PBE gives Ag substituting for Mg (10-fold site) in Mg4GaBi (R-3m) (1 in 16) a density of states N(E) averaged over approximately EF ± 0.4 eV of 0.179 states/eV per atom.
PBEsol predicts that rock salt PbSe (Fm-3m, #225) has a volume per atom of 28.4 Å³ per atom. Experimentally, it has a volume of 28.45 Å³/atom (120 K, diffraction).
LDA predicts that a sheet of MoS4W (Pmmn, #59) (layer count 2) has an ionization energy of 5.53 eV.
PBEsol gives AlInP2 (P-4m2, #115) a volume per atom of 22.8 Å³ per atom.
PBEsol gives Ge2NiPd (P2_1/m, #11) a formation energy of -0.43 eV atom⁻¹.
Tersoff (force field) gives 2H-Si a single-crystal elastic constant C44 of 55.19 GPa, a Hill-averaged Poisson ratio of 0.257, a polycrystalline longitudinal sound velocity of 8.689 km/s, a transverse elastic wave velocity in the polycrystal of 4.970 km/s and a θD from the mean sound velocity of 605.7 K. In experiments on Si (Fd-3m), the longitudinal speed of sound is 9101 m/s and the transverse speed of sound is 5.84 km/s. In experiments on Si (cubic, Fd-3m), the Poisson's ratio is 0.28. In experiments on Si (diamond type, Fd-3m), the Debye temperature is 625 K.
rSCAN gives a (110)-oriented surface of Ba2S3 (I4_1md, #109) (8.3 Å thick) an ionization energy of 4.65 eV.
GFN1-xTB (tight binding) gives C2PSi5 (Cm, #8) (close dopant pair) a density of states N(E) averaged over approximately EF ± 0.4 eV of 0.096 states/eV per atom and a pair interaction energy E_int (negative values indicate attraction) of -1.274 eV.
PBE0@PBE predicts that a (001)-oriented surface of GeO4Zr (I4_1/a, #88) (7.9 Å thick) has an electron affinity χ of 2.60 eV.
PET-OMat-S (machine-learned potential) gives a sheet of Mo4Se7Te (remark: doubtful: the cell and its end members may not have kept one structure) an enthalpy of mixing from the two-dimensional end members MoSe2 and MoTe2 of the same structure type of 4.469 meV atom⁻¹.
optB88-vdW predicts that Vac_S[0] in shandite-type Ni3S2Sn2 (28-atom supercell) has a density of states N(E) averaged over approximately EF ± 0.4 eV of 0.534 states/eV per atom.
LDA predicts that a (0001)-oriented surface of alpha-Ga2O3 (9.0 Å thick) has a calculated smallest direct gap of 2.906 eV. As measured, bulk Ga2O3 (corundum, R-3c) has a smallest direct gap of 5.32 eV.
PBE predicts that Pb_Ti in CHfN2Ti2 (I4/mmm, #139) (substituted fraction x = 1/10) has a ΔE_sub of 7.60 eV.
LDA gives a sheet of 2H-SSeW (layer count 2) a calculated smallest direct gap of 1.310 eV. When SSeW (alloy, P63/mmc) is measured, the optical gap is 1.77 eV (1 layer, micro-photoluminescence peak).
HSE06 predicts that Sb substituting for S (next to 3 Cr) in WCrS2Se2 (P3m1) (under -2% of biaxial strain in the (0001) plane, 1 in 8) (remark: doubtful) has a total spin moment ms of the cell of 0.974 μ_B and a maximum spin magnetic moment on a single atom of 2.549 μ_B.
r2SCANh predicts that Zn substituting for Al (site 1 of 3) in Al3GaO6 (Cm) (1 in 9) has a calculated largest gap near EF of 4.902 eV, a calculated electronic gap between occupied and empty levels of 0.000 eV, a total spin moment ms of the cell of 1 μ_B and a maximum spin magnetic moment on a single atom of 0.187 μ_B. Measurements on Al3GaO6 (alloy, R-3c) find a band gap of 7.88 eV (film, XPS energy-loss onset).